Computed values

When AuIn<sub>3</sub>O<sub>6</sub> (gold indium oxide) (P-1) is calculated with Boltzmann equation in r2SCAN, the share of the lattice thermal conductivity that is tunnelling between modes at 300 K by the Boltzmann equation in r2SCAN is 4.41 %, the ratio of the best direction's lattice thermal conductivity to the worst's at 300 K by the Boltzmann equation in r2SCAN is 1.56, the lattice thermal conductivity in its worst direction at 300 K by the Boltzmann equation in r2SCAN is 5.81 W/(m K), the mean width of the phonons, as a share of their frequency, in r2SCAN at 300 K is 2.5 % and the mean lattice thermal conductivity in r2SCAN at 300 K is 7.67 W/(m K).

We ran Boltzmann equation in r2SCAN on La4Ti3O12 (R-3) and found that its share of the lattice thermal conductivity that is tunnelling between modes at 300 K by the Boltzmann equation in r2SCAN is 23.44 %, its ratio of the best direction's lattice thermal conductivity to the worst's at 300 K by the Boltzmann equation in r2SCAN is 1.09, its lattice thermal conductivity in r2SCAN at 300 K in the worst direction is 2.65 W/(m K), its mean width of the phonons, as a share of their frequency, at 300 K by the Boltzmann equation in r2SCAN is 3.28 % and its mean lattice thermal conductivity at 300 K by the Boltzmann equation in r2SCAN is 2.80 W/(m K).

When LiMgAlF<sub>6</sub> (lithium magnesium aluminum fluoride) (P321) is calculated with Boltzmann equation in r2SCAN+rVV10, the share of the lattice thermal conductivity that is tunnelling between modes at 300 K by the Boltzmann equation in r2SCAN is 14.83 %, the ratio of the best direction's lattice thermal conductivity to the worst's at 300 K by the Boltzmann equation in r2SCAN is 1.02, the lattice thermal conductivity in its worst direction at 300 K by the Boltzmann equation in r2SCAN is 6.14 W/(m K), the mean width of the phonons, as a share of their frequency, at 300 K by the Boltzmann equation in r2SCAN is 1.84 % and the mean lattice thermal conductivity in r2SCAN with dispersion forces at 300 K is 6.19 W/(m K).

When Cu2ZnSiS4 (Pmn21) is calculated with Boltzmann equation in r2SCAN, the share of the lattice thermal conductivity that is tunnelling between modes at 300 K by the Boltzmann equation in r2SCAN is 2.00 %, the ratio of the best direction's lattice thermal conductivity to the worst's at 300 K by the Boltzmann equation in r2SCAN is 1.30, the lattice thermal conductivity in its worst direction at 300 K by the Boltzmann equation in r2SCAN is 6.57 W/(m K), the mean width of the phonons, as a share of their frequency, at 300 K by the Boltzmann equation in r2SCAN is 2.30 % and the mean lattice thermal conductivity in r2SCAN at 300 K is 7.66 W/(m K).

When YCr(BO<sub>3</sub>)<sub>2</sub> (R-3) is calculated with Boltzmann equation in r2SCAN, the share of the lattice thermal conductivity that is tunnelling between modes at 300 K by the Boltzmann equation in r2SCAN is 2.53 % and the mean width of the phonons, as a share of their frequency, at 300 K by the Boltzmann equation in r2SCAN is 1.16 %.

We ran Boltzmann equation in r2SCAN on Y<sub>3</sub>GaTe<sub>2</sub> (yttrium gallium telluride) (Immm) and found that its share of the lattice thermal conductivity that is tunnelling between modes at 300 K by the Boltzmann equation in r2SCAN is 1.76 % and its mean width of the phonons, as a share of their frequency, at 300 K by the Boltzmann equation in r2SCAN is 0.67 %.

We ran Boltzmann equation in r2SCAN on ZrSnO<sub>4</sub> (zirconium tin oxide) (Cmmm) and found that its share of the lattice thermal conductivity that is tunnelling between modes at 300 K by the Boltzmann equation in r2SCAN is 1.23 %, its ratio of the best direction's lattice thermal conductivity to the worst's at 300 K by the Boltzmann equation in r2SCAN is 1.62, its lattice thermal conductivity in its worst direction at 300 K by the Boltzmann equation in r2SCAN is 24.24 W/(m K), its mean width of the phonons, as a share of their frequency, at 300 K by the Boltzmann equation in r2SCAN is 1.27 % and its mean lattice thermal conductivity in r2SCAN at 300 K is 29.8 W/(m K).

When alumotantite (aluminium tantalate) is calculated with Boltzmann equation in r2SCAN, the share of the lattice thermal conductivity that is tunnelling between modes at 300 K by the Boltzmann equation in r2SCAN is 5.57 %, the ratio of the best direction's lattice thermal conductivity to the worst's at 300 K by the Boltzmann equation in r2SCAN is 2.01, the lattice thermal conductivity in its worst direction at 300 K by the Boltzmann equation in r2SCAN is 6.96 W/(m K), the mean width of the phonons, as a share of their frequency, at 300 K by the Boltzmann equation in r2SCAN is 1.23 %, the mean lattice thermal conductivity at 300 K by the Boltzmann equation in r2SCAN is 11.17 W/(m K) and the mean lattice thermal conductivity in r2SCAN at 300 K in grains of 20 nm is 4.62 W/(m K). When AlTaO4 (C2/m) is measured, the thermal conductivity is 3.9 W/(m K) (polycrystal, 94.5% dense, 298 K, laser flash with DSC heat capacity).

We ran Boltzmann equation in r2SCAN+rVV10 on CsV<sub>3</sub>O<sub>8</sub> (cesium trivanadate) (P2<sub>1</sub>/m) and found that its share of the lattice thermal conductivity that is tunnelling between modes at 300 K by the Boltzmann equation in r2SCAN is 14.33 %, its ratio of the best direction's lattice thermal conductivity to the worst's at 300 K by the Boltzmann equation in r2SCAN is 2.39, its lattice thermal conductivity in its worst direction at 300 K by the Boltzmann equation in r2SCAN is 1.11 W/(m K), its mean width of the phonons, as a share of their frequency, at 300 K by the Boltzmann equation in r2SCAN is 2.33 % and its mean lattice thermal conductivity in r2SCAN with dispersion forces at 300 K is 2.01 W/(m K).

We ran Boltzmann equation in r2SCAN+rVV10 on AgZn2AlTe4 (I-42m) and found that its share of the lattice thermal conductivity that is tunnelling between modes at 300 K by the Boltzmann equation in r2SCAN is 1.99 %, its ratio of the best direction's lattice thermal conductivity to the worst's at 300 K by the Boltzmann equation in r2SCAN is 1.15, its lattice thermal conductivity in its worst direction at 300 K by the Boltzmann equation in r2SCAN is 4.08 W/(m K), its mean width of the phonons, as a share of their frequency, at 300 K by the Boltzmann equation in r2SCAN is 1.36 % and its mean lattice thermal conductivity in r2SCAN with dispersion forces at 300 K is 4.5 W/(m K).

When Ca3SnSe4 (P4/mmm) is calculated with Boltzmann equation in r2SCAN, the share of the lattice thermal conductivity that is tunnelling between modes at 300 K by the Boltzmann equation in r2SCAN is 7.94 %, the ratio of the best direction's lattice thermal conductivity to the worst's at 300 K by the Boltzmann equation in r2SCAN is 2.25, the lattice thermal conductivity in its worst direction at 300 K by the Boltzmann equation in r2SCAN is 1.68 W/(m K), the mean width of the phonons, as a share of their frequency, at 300 K by the Boltzmann equation in r2SCAN is 3.91 % and the mean lattice thermal conductivity at 300 K by the Boltzmann equation in r2SCAN is 3.08 W/(m K).

When Al<sub>2</sub>BiAs (aluminum bismuth arsenide) (I-42d) is calculated with Boltzmann equation in r2SCAN+rVV10, the share of the lattice thermal conductivity that is tunnelling between modes at 300 K by the Boltzmann equation in r2SCAN is 0.52 %, the ratio of the best direction's lattice thermal conductivity to the worst's at 300 K by the Boltzmann equation in r2SCAN is 1.18, the lattice thermal conductivity in its worst direction at 300 K by the Boltzmann equation in r2SCAN is 17.25 W/(m K), the mean width of the phonons, as a share of their frequency, at 300 K by the Boltzmann equation in r2SCAN is 0.35 % and the mean lattice thermal conductivity in r2SCAN with dispersion forces at 300 K is 19.3 W/(m K).

When CdPo (cadmium polonide) (F-43m) is calculated with Boltzmann equation in r2SCAN, the share of the lattice thermal conductivity that is tunnelling between modes at 300 K by the Boltzmann equation in r2SCAN is 2.00 % and the mean width of the phonons, as a share of their frequency, at 300 K by the Boltzmann equation in r2SCAN is 2.70 %.

When Zn<sub>2</sub>In<sub>2</sub>S<sub>5</sub> (zinc indium sulfide) (R3m) is calculated with Boltzmann equation in r2SCAN+rVV10, the share of the lattice thermal conductivity that is tunnelling between modes at 300 K by the Boltzmann equation in r2SCAN is 3.93 %, the ratio of the best direction's lattice thermal conductivity to the worst's at 300 K by the Boltzmann equation in r2SCAN is 2.26, the lattice thermal conductivity in r2SCAN with dispersion forces at 300 K in the worst direction is 1.88 W/(m K), the mean width of the phonons, as a share of their frequency, in r2SCAN with dispersion forces at 300 K is 3.8 % and the mean lattice thermal conductivity at 300 K by the Boltzmann equation in r2SCAN is 3.46 W/(m K).

When Y<sub>5</sub>CuTe<sub>4</sub> (yttrium copper telluride) (I4/m) is calculated with Boltzmann equation in r2SCAN, the share of the lattice thermal conductivity that is tunnelling between modes at 300 K by the Boltzmann equation in r2SCAN is 3.51 % and the mean width of the phonons, as a share of their frequency, in r2SCAN at 300 K is 1.4 %.

When BaBiSe<sub>3</sub> (barium bismuth selenide) (P2<sub>1</sub>2<sub>1</sub>2<sub>1</sub>) is calculated with Boltzmann equation in r2SCAN, the share of the lattice thermal conductivity that is tunnelling between modes at 300 K by the Boltzmann equation in r2SCAN is 41.55 %, the ratio of the lattice thermal conductivity in r2SCAN at 300 K in the best direction to that in the worst is 1.42, the lattice thermal conductivity in r2SCAN at 300 K in the worst direction is 0.37 W/(m K), the mean width of the phonons, as a share of their frequency, in r2SCAN at 300 K is 4.4 % and the mean lattice thermal conductivity at 300 K by the Boltzmann equation in r2SCAN is 0.46 W/(m K).